| formula | space group | system | method | remark | result | measured |
|---|---|---|---|---|---|---|
| Cd3S2Te | P6_3mc, No. 186 | - | hybrid DFT (HSE06) | - | theoretical band gap 0.75 eV | - |
| Ti4NbC4 | I4/m, No. 87 | - | OFR2 | - | near-Fermi-level density of states (DOS, window half-width ≈ 0.2 eV) 0.414 states/eV per atom | - |
| SrMgZnAl2 | I-4m2, No. 119 | cell parameters taken from SrMgZnGa2 | v2-sregTM | - | near-Fermi-level density of states (DOS, window half-width ≈ 0.2 eV) 0.423 states/eV per atom | - |
| Ag2HgBr2I2 | P1 | - | DFT (r2SCAN) | - | cell volume per atom 35.1 Å³ per atom | - |
| YOF | Pnma, No. 62 | - | LMBJ | - | theoretical band gap 7.56 eV | YOF (R-3m): band gap = 7.2 eV (powder) |
| CaSc2Se4 | I422, No. 97 | cell parameters taken from CaAl2Se4 | DFT-PBEsol | doubtful | ε(0) 16.9 | - |
| A15 Nb3Sn | - | uniaxially strained by +0.8% along [001] | hybrid DFT (HSE06) | - | near-Fermi-level density of states (DOS, window half-width ≈ 0.2 eV) 1.043 states/eV per atom | - |
| Nb4Au | Fmmm | - | PET-OMAD-S (machine-learned potential) | - | cell volume per atom 17.3 Å³ per atom | - |
| HfAgPtZn | I-4m2, No. 119 | - | DFT (r2SCAN) | - | cell volume per atom 16.7 Å³ per atom | - |
| LaO2 | C2/m | - | HSE12 | - | cell volume per atom 15.3 Å³ per atom | - |
| IrRu | Pmmn, No. 59 | - | DFT (r2SCAN) | - | cell volume per atom 13.9 Å³ per atom | - |
| K2CaH3F | Immm, No. 71 | biaxially strained by +0.5% in the (001) plane | PBEsol+D4 | - | cell volume per atom 18.8 Å³ per atom | - |
| Li2TeIBr5 | Cm, No. 8 | - | r²SCAN+D3(BJ) | - | theoretical band gap 2.21 eV | - |
| Hf4AlPb | I422, No. 97 | - | DFT-PBEsol | - | cell volume per atom 21.1 Å³ per atom | - |
| Ag2MgI4 | P-42m, No. 111 | - | DFT (r2SCAN) | - | cell volume per atom 37.9 Å³ per atom | - |
| RbAgZnS2 | C2/c, No. 15 | cell parameters taken from RbNaZnS2 | DD-RSH-CAM | - | theoretical direct band gap 2.738 eV | unstrained RbAgZnS2 (alloy, I4/mmm): band gap = 2.05 eV (UV-vis diffuse reflectance) |